{"compound": "Ga3NPSb", "space_group": "P3m1", "method": "MACE-MPA-0 (machine-learned potential)", "remark": "without LO-TO splitting", "highest optical phonon frequency at Γ [cm⁻¹]": 464}
{"compound": "Au4Cr", "space_group": "C2/m", "method": "CHGNet 0.3.0 (machine-learned potential)", "mean atomic volume [A^3/atom]": 17.5}
{"compound": "PtRhW", "space_group": "Imm2", "method": "PBEsol", "E_f [eV atom⁻¹]": -0.33}
{"compound": "MgNiS2", "space_group": "P-4m2", "method": "r2SCAN+rVV10", "remark": "doubtful: the cell is unstable against strain in DFT", "C11 [GPa]": 57.00, "C12 [GPa]": 107.1, "C13 [GPa]": 12.88, "C33 [GPa]": 27.23, "C44 [GPa]": 6.78}
{"compound": "As3GaIn3Sb", "space_group": "Pm", "system": "+1.5% strain along the [001] axis, no transverse cell relaxation", "method": "HISS+SOC", "strain energy per atom [meV atom⁻¹]": 2.555, "uniaxial stress (tension positive) [GPa]": 1.806}
{"compound": "B2NP", "space_group": "I-42d", "system": "+2% uniaxial strain along [100]", "method": "HSE06", "computed minimum direct energy gap [eV]": 3.156}
{"compound": "AlGa2In2P5", "space_group": "R3m", "method": "HSE12", "computed band gap Eg [eV]": 2.04}
{"compound": "AlB2-type tantalum diboride", "system": "+2.4% equibiaxial strain in (10-10)", "method": "BEEF-vdW", "computed band gap Eg [eV]": 0.00, "lab value": "unstrained TaB2 (P6/mmm): band gap = 0 eV (metallic, no gap)"}
{"compound": "Sc4P3N", "space_group": "Pm-3m", "method": "HSE06", "bulk modulus B [GPa]": 115}
{"compound": "C11b PdTi2", "system": "+0.75% equibiaxial strain in (110)", "method": "HSE06", "computed band gap Eg [eV]": 0.00}
{"compound": "CuInNi2", "space_group": "P4/mmm", "system": "using the Pd2CuIn cell parameters", "method": "PBEsol", "DOS near EF (about ±0.2 eV) [states/eV per atom]": 0.435, "average electron speed at the Fermi level [10⁵ m/s]": 3.759, "maximum local spin moment [μ_B]": 0.000}
{"compound": "HfN3TaTi", "space_group": "I4mm", "method": "PBEsol", "lowest optical-branch frequency at the BZ center (negative for an imaginary mode) [cm⁻¹]": 111.6}
{"compound": "Al2AsP", "space_group": "P-4m2", "system": "pressure: 8 GPa", "method": "HSE06", "computed minimum direct energy gap [eV]": 2.007}
{"compound": "Li2NaS7Se2", "space_group": "Imm2", "method": "PBEsol+D3(BJ)", "computed band gap Eg [eV]": 0.00}
{"compound": "Mg3ZnGe2O8", "space_group": "R-3m", "method": "rigid-ion Morse (force field)", "bulk modulus B [GPa]": 173}
{"compound": "MgO3Zn2", "space_group": "P3m1", "system": "+2% equibiaxial strain in (0001)", "method": "HSE06", "computed minimum direct energy gap [eV]": 2.782, "lab value": "MgO3Zn2 (alloy, P63mc): band gap = 3.99 eV (film, optical transmission)"}